DFT results

B₇NSb₆ [R3, No. 146] by DFT-PBEsol (remark: without LO-TO splitting) → highest-frequency Γ mode without LO–TO splitting 773 1/cm
Rh₂Hf₂AsP [P4̄m2, No. 115] by DFT-PBEsol (remark: without LO-TO splitting) → highest-frequency Γ mode without LO–TO splitting 272 1/cm
rutile TiO2 [P42/mnm] by LDA+U (remark: without LO-TO splitting) → highest-frequency Γ mode without LO–TO splitting 814 1/cm [experiment: highest zone-centre phonon = 826 cm⁻¹ (rutile, B2g, highest Raman-active mode)]
YAgS2 [P3m1] by PET-MAD-S 1.6+D3(BJ) (machine-learned potential) (remark: without LO-TO splitting) → highest-frequency Γ mode without LO–TO splitting 326 1/cm
GaCuV₂ [P4/mmm, No. 123] by HISS (remark: without LO-TO splitting) → highest-frequency Γ mode without LO–TO splitting 320 1/cm
PNO2F6 [C2/m] by SevenNet-0+D3(BJ) (machine-learned potential) (remark: without LO-TO splitting) → highest-frequency Γ mode without LO–TO splitting 2414 1/cm
cubic trihafnium tetranitride [I4̄3d, No. 220], uniaxial ε_[110] = +3%, ε⊥ = 0 by DFT-HSE06 (remark: without LO-TO splitting) → highest-frequency Γ mode without LO–TO splitting 699 1/cm
CdMgSSe [P3m1, No. 156], pressure: 4 GPa by DFT-r2SCAN (remark: without LO-TO splitting) → highest-frequency Γ mode without LO–TO splitting 351 1/cm
SrAu4P2 [R-3m] by PET-MAD-S 1.6 (machine-learned potential) (remark: without LO-TO splitting) → highest-frequency Γ mode without LO–TO splitting 205 1/cm
CoSi (cobalt monosilicide) [Immm, No. 71], in the RuSi lattice by MACE-MPA-0 (machine-learned potential) (remark: without LO-TO splitting) → highest-frequency Γ mode without LO–TO splitting 302 1/cm [experiment: unstrained CoSi (B20 cubic, P213): highest zone-centre phonon = 423.4 cm⁻¹ (single crystal, 40 K, inelastic neutron scattering)]
CuZr₂Ge [P4/mmm, No. 123] by DFT-PBEsol (remark: without LO-TO splitting) → highest-frequency Γ mode without LO–TO splitting 258 1/cm
AgAuF₆ [P312, No. 149] by SevenNet-0 (machine-learned potential) (remark: without LO-TO splitting) → highest-frequency Γ mode without LO–TO splitting 470 1/cm
TiSrF₅ [C2/c, No. 15], pressure: 1.5 GPa by PET-OMat-S (machine-learned potential) (remark: without LO-TO splitting) → highest-frequency Γ mode without LO–TO splitting 573 1/cm
L21 AlCu₂Ti by EAM (force field) (remark: without LO-TO splitting) → highest-frequency Γ mode without LO–TO splitting 244 1/cm
PbSe₂ (lead diselenide) [I4/mcm, No. 140], pressure: 1 GPa by MACE-MPA-0 (machine-learned potential) (remark: without LO-TO splitting) → highest-frequency Γ mode without LO–TO splitting 208 1/cm
InCuZr [P6₃/mmc, No. 194] by DFT-PBEsol (remark: without LO-TO splitting) → highest-frequency Γ mode without LO–TO splitting 214 1/cm